Computed values

We ran rVV10 on NbMoSe4 in Pm and found that its calculated bandgap is 0.00 eV. We ran TASK on BaSrScTiO6 in F-43m, cubic and found that its calculated bandgap is 0.00 eV. We ran LDA on GeBr3 in R-3, rhombohedral (at the lattice parameters of GeI3) (remark: doubtful) and found that its harmonic mean of the directional hole effective masses is 1.841 m_0. When Ag3VS3Te in R3m, rhombohedral is calculated with TASK, the calculated bandgap is 0.83 eV. When C10H14O4Pt in P-1, triclinic (ε_biax = -1.6% in the (001) plane) is calculated with HSE06+D3, the calculated smallest valence-to-conduction band gap at the same k-point is 3.660 eV, the ΔE vs. the undeformed cell is 0.851 meV/atom and the mean biaxial stress (tension positive) is -0.551 GPa. When the Ta-Au compound TaAu3 in P-6m2, hexagonal is calculated with TM, the average volume per atom is 17.2 A^3/atom. When B5P2AsSb2 in Imm2, orthorhombic is calculated with PET-OMAD-S (machine-learned potential), the min. optical phonon freq. at Γ (imag. as negative) is 94.57 1/cm. When lithium indium bismuth chloride (Li2InBiCl6) in R-3, rhombohedral is calculated with MACE-MPA-0 (machine-learned potential), the min. optical phonon freq. at Γ (imag. as negative) is 17.32 1/cm. When Cu3SbSe4 in Pc, monoclinic is calculated with PET-OMat-S (machine-learned potential), the formation enthalpy is -0.13 eV per atom. As measured, Cu3SbSe4 (I-42m) has a formation enthalpy of -178.6 kJ/mol (298 K, EMF). We ran MS-B86bl on IrRhGa4 in P4/mmm and found that its DOS within ~0.2 eV of EF is 0.461 states/eV per atom. When the Mn-Co-Zn compound MnCoZn2 in I4/mmm, tetragonal (under 6 GPa pressure) is calculated with PBEsol, the calculated bandgap is 0.00 eV. When Ba3GeO in Pnma (+2.4% shear strain between [001] and [100]) is calculated with GW (G0W0 from r2SCAN), the calculated bandgap is 0.63 eV. Experimentally, unstrained Ba3GeO (orthorhombic inverse perovskite, Pnma) has a band gap of 0.58 eV (ceramic, 300 K, diffuse reflectance).